First-principles data

* ordered InP0.25Sb0.75 in #156, biaxially strained by -1.6% in the (0001) plane: DFT-PBEsol unit-cell parameter a 4.416 angstrom, lattice parameter c 14.92 angstrom, density 5.640 g/cm^3, mean nearest-neighbour (NN) spacing 2.697 angstrom, shortest P nearest-neighbour distance 2.557 angstrom, longest center-to-vertex distance in the P coordination polyhedron 2.648 angstrom
* NiHgPb4 in I422: DFT-PBE N(E) within ~0.2 eV of E_F 0.504 states/eV per atom
* K3Cl2Br in #139: PET-OMAD-S (machine-learned potential) lowest q = 0 optical phonon frequency ν_opt (minus sign if imaginary) 38.82 1/cm
* clinoenstatite-type MgGeO3, +1.2% [001] uniaxial strain: DFT-PBE harmonic mean of the directional hole effective masses 2.067 m_0
* PbCdO2 in Pmma: vdW-DF-cx (remark: doubtful: it relaxed to a cell whose proportions differ from the given one's by over 8%) N(E) within ~0.2 eV of E_F 0.093 states/eV per atom, arithmetic mean of the Voigt and Reuss shear moduli 26.61 GPa, E_VRH 73.62 GPa, Hill-averaged Poisson ratio 0.383, v_L (polycrystal) 3.869 km s⁻¹, transverse sound velocity v_t of the polycrystalline aggregate 1.683 km s⁻¹
* Zr2Al in #140: SevenNet-l3i5 (machine-learned potential) volume 21.1 A^3/atom
* BiSbTe3 in #160, 1.5 GPa: PET-OMat-S+D3(BJ) (machine-learned potential) volume 31.6 A^3/atom
* WS3 in #221, biaxially strained by -2.4% in the (111) plane: DFT-PBEsol ⟨σ_∥⟩ (tension positive) -2.690 GPa
* Heusler FeCo2Ge in Fm-3m: DFT-PBEsol mean carrier speed at the Fermi energy 2.471 10⁵ m/s, maximum atom-resolved spin moment 2.711 Bohr magnetons
* SiGe in R-3m, +1% biaxial strain in the (0001) plane: DFT-PBE computed lowest direct bandgap 0.289 eV
* ordered Si0.5Ge0.125Sn0.375 in #3: PET-OMat-S (machine-learned potential) arithmetic mean of the Voigt and Reuss shear moduli 34.54 GPa, E_VRH 86.07 GPa, Hill-averaged Poisson ratio 0.246, Vickers hardness H_V from an empirical formula 5.215 GPa, v_L (polycrystal) 4.889 km s⁻¹, transverse sound velocity v_t of the polycrystalline aggregate 2.838 km s⁻¹
* ScIn2GaO6 in #146: HSEsol computed lowest direct bandgap 4.087 eV
* Li2Sn2C3 in #160, 4 GPa: DFT-PBEsol volume 13.3 A^3/atom
* CdTiO3 in Pnma: DFT (r2SCAN) (remark: doubtful: it includes the strain energy of another functional's geometry) total-energy difference E − E_R-3 23.19 meV per atom
* Nb2CoAlS2 in #6, -0.5% [100] uniaxial strain: DFT (LDA) N(E) within ~0.2 eV of E_F 0.386 states/eV per atom
* ordered Ba0.5Sr0.5HfO3 in #123, -1% [010] uniaxial strain: DFT-PBE mean lateral strain ε_lat 0.258 %
* 2H-GaSb, +2.4% axial strain along [11-20] at fixed cross-section: DFT-PBEsol E_strain 4.281 meV per atom, uniaxial stress (tension positive) 2.109 GPa
* gamma-Si3N4: DFT-PBEsol unit-cell parameter a 7.746 angstrom, density 4.009 g/cm^3, mean nearest-neighbour (NN) spacing 1.807 angstrom; vs lab value: a = 7.738 Å (cubic spinel (gamma), powder, quoted from earlier experiment), density 3.93 g/cm³ (γ, powder, X-ray density, X-ray diffraction)
* Hf2Zr2NbN5 in #8: DFT (LDA) volume 11.2 A^3/atom
* ordered ZnSe0.8Te0.2 in #119, +3% [110]/[001] shear strain: DFT (r2SCAN) mean nearest-neighbour (NN) spacing 2.472 angstrom, shortest Zn nearest-neighbour distance 2.456 angstrom, longest center-to-vertex distance in the Zn coordination polyhedron 2.611 angstrom
* WCrO6 in #123: DFT-PBEsol lowest q = 0 optical phonon frequency ν_opt (minus sign if imaginary) -528.3 1/cm
* Li2MgTl in Fm-3m: PET-OMat-S (machine-learned potential) (remark: without LO-TO splitting) highest phonon wavenumber at q = 0 (without LO–TO splitting) 308 1/cm
* Ti2RhAl3 in #25: MACE-MPA-0 (machine-learned potential) volume 15.4 A^3/atom
* Cs2KAgF6 in #225: PBE+D4 computed E_g 0.00 eV